Simulation summary

According to HISS, BaTiSe₃ (P4mm) (remark: doubtful) has a calculated band-gap energy of 0.24 eV. When BaTiSe3 (P31c) is measured, the band gap is 0.2 eV (lowest absorption edge in polarised infrared transmission).
At the r2SCAN level, Ru₅Ni (P6̄m2) shows a calculated band-gap energy of 0.00 eV.
At the HISS level, ZnSc2SnN4 (I-4) shows a calculated band-gap energy of 4.16 eV.
According to DD-PBE0, Li5PO (P4/mmm) has a calculated band-gap energy of 1.70 eV.
At the GFN1-xTB (tight binding) level, rhombohedral MoS₂ (remark: doubtful: it relaxed to a cell whose proportions differ from the given one's by over 8%) shows a calculated band-gap energy of 1.05 eV.
At the SCAN0 level, CdInPSe (R3m) shows a calculated band-gap energy of 2.13 eV.
At the HSE06 level, LaAgF₄ (P4/mmm) shows a calculated band-gap energy of 4.87 eV.
At the LDA level, ordered Al₁.₅In₀.₅S₃ (Cm) ((001) biaxial strain, ε = +3%) shows a calculated band-gap energy of 2.33 eV.
According to r²SCAN+rVV10, ZnPb₃Te₄ (R3m) has a calculated band-gap energy of 0.75 eV.
According to HSE06, ordered CuIn₀.₅Ga₀.₅W₂O₈ (C2) has a calculated band-gap energy of 2.18 eV.
At the HISS+SOC level, Ti₂NbPt (Fm3̄m) shows a calculated band-gap energy of 0.00 eV.
At the HSE06 level, ordered Cd₀.₇₅Zn₀.₂₅Se (R3m) (lattice parameters set to Cd₃ZnS₄ values) shows a calculated band-gap energy of 1.90 eV.